First-principles data

Task: estimate the r2SCAN result for Li2GeO3 (space group P61).
Answer: maximum electromechanical coupling coefficient k_t² 16.3 %, d_33,max 16.7 pC/N, highest longitudinal piezoelectric stress constant 1.38 C/m2, largest transverse piezoelectric stress coefficient e31,f of a film clamped in plane 0.89 C/m2, piezoelectric voltage coefficient g_33 along the direction of its maximum 159.7 mV m/N and max. harvester FoM e31,f²/ε 8.5 GPa

Task: estimate the DD-r²SCANH with spin-orbit coupling result for LiMg2InS4 (space group P2/m).
Answer: theoretical bandgap energy 1.74 eV

Task: estimate the r2SCAN result for hexagonal Y2O3 (space group P-3m1).
Answer: electronic dielectric constant 4.11, minimum optical phonon frequency at q = 0 141 cm⁻¹ and highest zone-centre vibrational frequency including the LO shift 649 cm⁻¹
In the lab, Y2O3 (Ia-3) shows an electronic permittivity of 3.7 (from n squared).

Q: What does r2SCAN give for MgIr6 (space group R-3)?
A: The density is 19.39 g/cc, the energy above the convex hull of competing phases is 74 meV/atom, the E_coh is 6.45 eV per atom and the density of states at the Fermi energy is 0.80 per eV per atom.

Task: estimate the r2SCAN result for Ba2Nb5O5N4 (space group P4/mmm).
Answer: formation energy -2.00 eV per atom

Task: estimate the r²SCAN+D4 result for ordered PSBr0.5Cl0.5 (space group Pm).
Answer: theoretical minimum vertical gap between the valence and conduction bands 2.77 eV

Q: What does HSE06 give for Sc2Se3 (space group Fddd)?
A: The magnetic moment is 0.00 μ_B/atom.

Task: estimate the vdW-DF3-opt2 result for LiNO3·H2O (space group Imm2).
Answer: formation energy -1.06 eV per atom

Q: What does r²SCAN, for the best-conducting or the mean polarisation give for CaCdPb2 (space group P4/mmm)?
A: The energy of the first plasmon for the polarisation of highest conductivity or averaged over polarisations is 11.08 eV.

Task: estimate the r2SCAN result for RaPbW2O8 (space group I-4).
Answer: high-frequency dielectric constant ε_∞ (r2SCAN) 3.84

Task: estimate the r2SCAN result for LiSbO3 (space group C2/m).
Answer: average volume per atom 11.6 Å³ per atom
In the lab, LiSbO3 (Pnna) shows a volume of 10.78 Å³/atom (diffraction).

Q: What does r2SCAN give for Li7CaCu (space group P4mm)?
A: The frequency of the highest optical mode at q = 0 neglecting LO–TO splitting is 365 cm⁻¹, the min. optical phonon freq. is 88 cm⁻¹ and the Ca vibrational wavenumber (in phase with its own images) is 124 cm⁻¹.

Q: What does r²SCAN, from the optical spectrum give for ZrNbSi (space group Pnma)?
A: The plasma frequency of the Drude term is 3.01 eV.

Q: What does r²SCAN, harmonic give for Ruddlesden–Popper K2SrTa2O7?
A: The frequency of the lowest-lying optic mode at the Brillouin-zone centre (r²SCAN, imaginary taken as negative) is 67 cm⁻¹, the highest zone-centre mode frequency from r²SCAN, neglecting LO–TO splitting is 810 cm⁻¹, the lowest cell-doubling phonon frequency (r2SCAN, negative if imaginary) is -23 cm⁻¹, the max. imag. phonon freq. (r2SCAN, listed as negative, 0 if none) is -23 cm⁻¹ and the max. phonon freq. (r2SCAN) is 912 cm⁻¹.

Task: estimate the r²SCAN+D4 result for TiAs2O7 (space group C2).
Answer: formation energy -1.93 eV per atom

Q: What does r2SCAN give for Li7Pb5 (space group P4/mmm)?
A: The magnetic moment is 0.00 μ_B/atom.

Q: What does DD-r²SCANH with spin-orbit coupling give for ordered Rb0.5Na0.5TaO3 (space group R3m)?
A: The lowest direct band-to-band transition energy minus band gap in DD-r2SCANH is 0.00 eV.

Task: estimate the r2SCAN result for TiZnAl2 (space group P4/mmm).
Answer: resistivity ρ at 300 K 6.7 μΩ-cm

Task: estimate the PET-MAD, harmonic, on a structure that the potential relaxed and DFT didn't result for CsCd4As3 (space group P4/mmm) (element: Cs).
Answer: rms displacement of Cs along one axis at 298 K from a machine-learned potential 0.158 Å

Task: estimate the r2SCAN result for Sm4Mn2Sb3O4 (space group I4/mmm).
Answer: formation energy -2.31 eV per atom

Task: estimate the r2SCAN result for Rb2CaSn3O8 (space group R-3m) (remark: without LO-TO splitting).
Answer: maximum zone-center phonon frequency (no LO-TO splitting) 555 cm⁻¹

Q: What does r²SCAN+rVV10 give for TlSbS2 (space group C2/c)?
A: The density is 5.97 g/cc and the E_coh is 3.22 eV per atom.
Experimentally, TlSbS2 (weissbergite, P-1) has a density of 5.79 g/cm³.

Q: What does r2SCAN give for Ca3Al2Si4 (space group P-62m)?
A: The formation energy is -0.41 eV per atom.

Task: estimate the r2SCAN result for CaNH (space group R3m).
Answer: m*_DOS,e 1.19 m_0, smallest principal value of the conduction-band effective mass tensor 0.44 m_0, maximum directional electron effective mass 0.52 m_0, energy of the next band above the CBM at the same k-point, relative to the CBM 4.44 eV, hole density-of-states effective mass 1.36 m_0 and lowest hole effective mass in any crystal direction 0.80 m_0